Q: What does PBE+D3(BJ) give for Re2 Se3 Te1 (space group P3m1)?
A: The net magnetic moment μ is 0.01 μB per atom.

Q: What does PET-OMat-S (machine-learned potential) give for elemental silicon (space group C2/m)?
A: The polycrystalline shear modulus in the Voigt-Reuss-Hill approximation is 51.75 GPa, the polycrystalline Young's modulus (Hill) is 127.5 GPa, the Poisson's ratio νH in the Hill approximation is 0.232, the Vickers hardness (empirical model) is 7.814 GPa, the polycrystalline P-wave velocity is 8.216 km/s and the speed of sound (shear waves, polycrystal) is 4.854 km/s.
Measurements on Si (Fd-3m) find a shear modulus of 64 GPa (300 K), a Young's modulus of 163 GPa, a Poisson's ratio of 0.23 (substrate), a Vickers hardness of 12 GPa, a longitudinal speed of sound of 8.929 km/s (298 K, quasi-isotropic) and a transverse speed of sound of 5.34 km/s.

Task: estimate the r2SCAN+rVV10 result for HgSnSeTe (space group P-6m2).
Answer: calculated density 6.768 g/cm^3, mean NN distance 2.755 Å, a-axis length 3.759 Å, cell parameter along the c axis 21.08 Å and average distance from the Hg site to its 3 nearest neighbors 2.876 Å

Q: What does PET-OMat-S+D3(BJ) (machine-learned potential) give for Hg1 Te2 Zn1 (space group R3m)?
A: The bulk modulus K is 43 GPa.